[GGA-PBE] double perovskite WCuSr2O6, +3% axial strain in the [100] direction: volume = 12.9 Å³ per atom [experimental value: unstrained WCuSr2O6 (I4/m): volume 12.40 Å³/atom (diffraction)]
[rigid-ion Morse (force field)] TiSnBa2O6 (space group #38), +1% biaxial strain parallel to (001) (remark: doubtful): volume = 13.6 Å³ per atom
[WC] BiGa3In3Li (space group #99): volume = 22.5 Å³ per atom
[r2SCAN+D3(BJ)] SnSi2 (space group I4/mmm): volume = 19.0 Å³ per atom
[PET-OMAD-S (machine-learned potential)] MoW7 (space group #12), -2.4% biaxial strain parallel to (001): volume = 15.3 Å³ per atom
[GGA-PBEsol] NbTaLi2O6 (space group #148), -3.6% axial strain in the [0001] direction: volume = 10.4 Å³ per atom
[GGA-PBE] Al3InZn2O8 (space group #8): volume = 10.8 Å³ per atom
[r2SCAN+D3(BJ)] TiZrHf2O8 (space group #82), -1.2% biaxial strain parallel to (100): volume = 10.7 Å³ per atom
[MACE-MPA-0 (machine-learned potential)] NbZrSr2O6 (space group #123): volume = 14.2 Å³ per atom
[GGA-PBE] Pt7CoGeSn3 (space group #6): volume = 16.8 Å³ per atom
[DFT-LDA] SeI2 (space group #136): volume = 36.1 Å³ per atom
[PW91] alpha-cristobalite SiO2: volume = 15.6 Å³ per atom [experimental value: volume 14.40 Å³/atom (338 K, diffraction)]
[PET-OMat-S (machine-learned potential)] ZnMgO2 (space group #156), -0.75% axial strain in the [0001] direction: volume = 12.3 Å³ per atom
[MACE-MPA-0 (machine-learned potential)] TiTaSiGe (space group Pmmm), -2% biaxial strain in the (010) plane: volume = 15.6 Å³ per atom
[GFN1-xTB (tight binding)] AlGa2In3N6 (space group #8): volume = 14.8 Å³ per atom
[vdW-DF2] NiSi (space group Fm-3m): volume = 14.6 Å³ per atom [experimental value: NiSi (Pnma): volume 12.09 Å³/atom (diffraction)]
[DFT-LDA] face-centered cubic Ta: volume = 17.8 Å³ per atom [experimental value: Ta (P-421m): volume 18.41 Å³/atom (diffraction)]
[PW91] NbTiHf2O8 (space group #8): volume = 14.0 Å³ per atom
[r2SCAN+D3(BJ)-ATM] KBSi2O6 (space group P212121): volume = 12.1 Å³ per atom [experimental value: volume 12.23 Å³/atom (diffraction)]
[DFT-LDA] NiPtFeMn (space group #99): volume = 11.9 Å³ per atom
[GGA-PBEsol] Ti2CGe MAX phase, -2.25% axial strain in the [0001] direction: volume = 12.9 Å³ per atom
[PET-OMat-S (machine-learned potential)] IrHfGe2Si2 (space group #5), at p = 5 GPa: volume = 15.3 Å³ per atom
[r²SCAN] Nb3P (space group I-42m), at 10 GPa: volume = 15.8 Å³ per atom
[GGA-PBEsol] Cd2As3I (space group C2/c), +4.5% biaxial strain in the (001) plane: volume = 27.7 Å³ per atom [experimental value: unstrained Cd2As3I (C2/c): volume 26.35 Å³/atom (diffraction)]